Within SevenNet-0 (machine-learned potential), PrN (space group Fm-3m) (+1% biaxial strain in the (001) plane) is found to have an average volume per atom of 18 A^3/atom. Experimentally, unstrained PrN (Fm-3m) has a volume of 17.07 Å³/atom (diffraction).
Ti8N5 (space group P-4m2) (-0.75% biaxial strain in the (100) plane) was studied in PBEsol, where its average volume per atom equals 11 A^3/atom.